Computed values

Rb2GeOSe2 (space group C2/m)
functional: r²SCAN+rVV10
remark: elastically unstable
crystallographic density Dx: 3.87 g cm⁻³

Ce3CBi (space group Pm-3m)
functional: r²SCAN
Ce-5d N(EF) per eV per Ce atom: 0.68
Ce-4f N(EF) per eV per Ce atom: 1.60
C-2p N(EF) per eV per C atom: 0.069
Bi-6s N(EF) per eV per Bi atom: 0.015
Bi-6p N(EF) per eV per Bi atom: 0.15

YMg2Pd4Al (space group R-3m)
functional: r²SCAN
elastic constant C11: 173 GPa
elastic constant C12: 84.1 GPa
elastic constant C13: 79.9 GPa
elastic constant C33: 126 GPa
elastic constant C44: 25.8 GPa
elastic constant C14: -10.3 GPa

Rb2AgNbSe4 (space group Fddd)
functional: r²SCAN+rVV10
atomic volume: 31.6 Å³/atom
lab value: volume 32.20 Å³/atom (diffraction)

K3Ac2BiSe6 (space group C2/m)
functional: r²SCAN+rVV10
mean K Bader volume: 22.0 Å³
mean Bi Bader volume: 24.6 Å³
mean Ac Bader volume: 26.0 Å³
mean Se Bader volume: 41.5 Å³

Ca3GdSb3 (space group Cc)
functional: r²SCAN+rVV10
mean Ca Bader volume: 15.2 Å³
mean Gd Bader volume: 20.3 Å³
mean Sb Bader volume: 47.2 Å³

Fr2CoO3 (space group Cmcm)
functional: r²SCAN
TMF: 1040 K
paramagnetic Curie–Weiss temperature: -1050 K
magnon bandwidth W: 118 meV
spin-wave velocity vsw (maximum): 54 km/s
magnon velocity (minimum): 6.0 km/s

La3BiSe6 (space group Cmc2_1)
functional: r²SCAN+rVV10
linear pressure coefficient of Eg: -57.6 meV/GPa
theoretical band gap volume deformation potential: 2.83 eV
theoretical direct band gap deformation potential ∂Eg,dir/∂ln V: 1.63 eV
hydrostatic bulk modulus: 49.2 GPa

ScZrTa2C4 (space group I4/mmm)
functional: r²SCAN
real part of the dielectric function at 633 nm: 7.6
ε2 at 633 nm: 12

Rh6In5Ga (space group Cmmm)
functional: r²SCAN
Ga 4s orbital occupancy per atom: 1.0
Ga 4s-band center vs. EF (occupied states): -7.71 eV
Ga 4p orbital occupancy per atom: 2.0
Ga 4p-band center vs. EF (occupied states): -4.29 eV

Sb2O2Se (space group I4/mmm)
functional: r²SCAN shifted to the HSE06 gap
theoretical offset of the absorption onset above the band gap: 0.96 eV
E_onset (direct absorption, α = 10/μm): 1.79 eV
direct-transition absorption coefficient α(589 nm): 16 per μm
theoretical maximum power conversion efficiency of a 0.5 μm thick solar cell from direct absorption: 7.4 %

Hf3Co6Ga2 (space group Im-3m)
functional: r²SCAN
shortest Co–Ga bond length: 2.40 angstrom
shortest Hf–Co bond length: 2.64 angstrom

Cs5As2Cl2 (space group Cmce)
functional: r²SCAN+rVV10
net magnetization: 0.00 Bohr magnetons per atom

ordered Mn2Ge0.5Si0.5C (space group P-6m2)
functional: r²SCAN
Vzz(C): 0.49 ×10²¹ V/m²
asymmetry parameter η of the C EFG tensor: 0.00

La3IrSn3Ge2 (space group P-62m)
functional: r²SCAN
La 5d orbital occupancy per atom: 2.2
La 5d-band center vs. EF (occupied states): -2.67 eV
La 4f orbital occupancy per atom: 0.2
La 4f-band center vs. EF (occupied states): -1.83 eV
Ir 5d orbital occupancy per atom: 8.1
Ir 5d-band center vs. EF (occupied states): -2.96 eV

Pr2Hf2O5S2 (space group I4/mmm)
functional: r²SCAN
Pr 5d orbital occupancy per atom: 1.5
occupied Pr 5d band centre relative to the VBM: -3.11 eV
Hf 5d orbital occupancy per atom: 1.7
occupied Hf 5d band centre relative to the VBM: -4.22 eV
O 2p orbital occupancy per atom: 4.9
occupied O 2p band centre relative to the VBM: -3.41 eV

cubic antiperovskite Ba3SnO
functional: r²SCAN+rVV10
interband contribution to ε2 at 3 eV: 6.9
interband contribution to ε2 at 5 eV: 4.5

Na3NiCr3S8 (space group R-3m)
functional: r²SCAN
ΔHf: -1.06 eV/atom

Cs4CmO4 (space group C2/m)
functional: r²SCAN+rVV10
ΔHf: -1.91 eV/atom

Ni2PdGa2 (space group P4/mbm)
functional: r²SCAN
volume-normalised absorption cross-section of a small spherical particle in water over 400–700 nm: 21 μm²/μm³
volume-normalised absorption cross-section of a small spherical particle in water over 700–1350 nm: 6.0 μm²/μm³

Ba2Sr3Ag2 (space group C2/m)
functional: r²SCAN
shortest Sr–Ag bond length: 3.31 angstrom
shortest Ba–Ag bond length: 3.47 angstrom

Sr3Pt8Au (space group R3m)
functional: r²SCAN
atomic volume: 19.2 Å³/atom

Na3AlV2O8 (space group P-3m1)
functional: r²SCAN
atomic volume: 12.0 Å³/atom

K3LaGe2O7 (space group P6_3/mmc)
functional: r²SCAN
Ge quadrupolar coupling constant CQ (absolute value): 32.8 MHz
highest NQR transition frequency for Ge: 5.46 MHz